First-principles data

Task: estimate the PBEsol result for Au6Si2O7 (space group #12) (keeping the Ag6Si2O7 lattice).
Answer: average DOS within approximately ±0.4 eV of the Fermi level 0.174 states/eV per atom

Q: What does PBEsol give for BaTa4O6 (barium tantalum oxide) (space group #123)?
A: The average DOS within approximately ±0.4 eV of the Fermi level is 0.208 states/eV per atom, the Hill-averaged shear modulus GH is 132.3 GPa, the VRH-averaged elastic modulus E is 331.0 GPa, the C11 is 505.1 GPa, the C12 is 105.2 GPa and the C13 is 114.1 GPa.

As measured, unstrained USb2 (P4/nmm) has an ordered moment of 1.88 μB (for U).
Q: What does r²SCAN give for USb2 (space group P4/nmm) (+1.5% uniaxial strain along [100], other dimensions held) (remark: doubtful: the cells may be in different spin or electronic states, so their differences needn't come from the stated change)?
A: The average DOS within approximately ±0.4 eV of the Fermi level is 0.842 states/eV per atom and the largest local spin magnetic moment μ_spin is 2.186 μB.

Task: estimate the PBEsol result for Nb3Mo2WC2N4 (space group #8).
Answer: average DOS within approximately ±0.4 eV of the Fermi level 0.294 states/eV per atom

Task: estimate the LDA result for SrTaO3 (strontium tantalum oxide) (space group #140).
Answer: average DOS within approximately ±0.4 eV of the Fermi level 0.234 states/eV per atom

Q: What does SCAN+rVV10 give for Cs2NaRuC6N6 (space group #225)?
A: The average DOS within approximately ±0.4 eV of the Fermi level is 0.270 states/eV per atom, the spin polarization ratio near the Fermi energy is -87.61 % and the largest local spin magnetic moment μ_spin is 0.695 μB.

Q: What does PBEsol give for TiMoHfO9 (space group P4mm)?
A: The average DOS within approximately ±0.4 eV of the Fermi level is 0.624 states/eV per atom, the spin polarization ratio near the Fermi energy is -71.04 % and the largest local spin magnetic moment μ_spin is 0.723 μB.

Q: What does PBEsol give for the V-Mn-Mo compound V4MnMo3 (space group #123) (50% unlike-species pairs, P4/mmm ordering)?
A: The average DOS within approximately ±0.4 eV of the Fermi level is 0.692 states/eV per atom and the energy relative to the ordered Im-3m structure is -2.646 meV atom⁻¹.

Task: estimate the HSE06 result for Pb5Si4C3 (space group #6).
Answer: average DOS within approximately ±0.4 eV of the Fermi level 0.200 states/eV per atom

Q: What does r²SCAN give for Ge3Sn8C (space group P3m1)?
A: The average DOS within approximately ±0.4 eV of the Fermi level is 0.141 states/eV per atom.

Task: estimate the r²SCAN result for the La-In compound La4In3 (space group #148).
Answer: average DOS within approximately ±0.4 eV of the Fermi level 0.942 states/eV per atom, Hill-averaged shear modulus GH 18.23 GPa, VRH-averaged elastic modulus E 48.04 GPa, C11 75.85 GPa, C12 34.32 GPa and C13 24.34 GPa

Q: What does PBEsol give for the Co-Pt-Pd compound CoPt6Pd5 (space group #65) (keeping the CoPt6Ni5 lattice)?
A: The average DOS within approximately ±0.4 eV of the Fermi level is 1.276 states/eV per atom, the spin polarization ratio near the Fermi energy is -13.88 % and the largest local spin magnetic moment μ_spin is 1.832 μB.

Task: estimate the r2SCAN+rVV10 result for Hf7W6O30 (hafnium tungsten oxide) (space group #143).
Answer: average DOS within approximately ±0.4 eV of the Fermi level 0.187 states/eV per atom

Task: estimate the BEEF-vdW result for Co3Ga2SnGe (cobalt gallium tin germanide) (space group #15) (FM).
Answer: average DOS within approximately ±0.4 eV of the Fermi level 0.584 states/eV per atom, spin polarization ratio near the Fermi energy -5.96 % and largest local spin magnetic moment μ_spin 0.559 μB

Q: What does N12 give for Zn2SnAs3 (zinc tin arsenide) (space group #9)?
A: The average DOS within approximately ±0.4 eV of the Fermi level is 0.415 states/eV per atom.

Task: estimate the HSEsol result for the Ru-Ag-Cu-Ni compound Ru6Ag6CuNi3 (space group #42).
Answer: average DOS within approximately ±0.4 eV of the Fermi level 0.597 states/eV per atom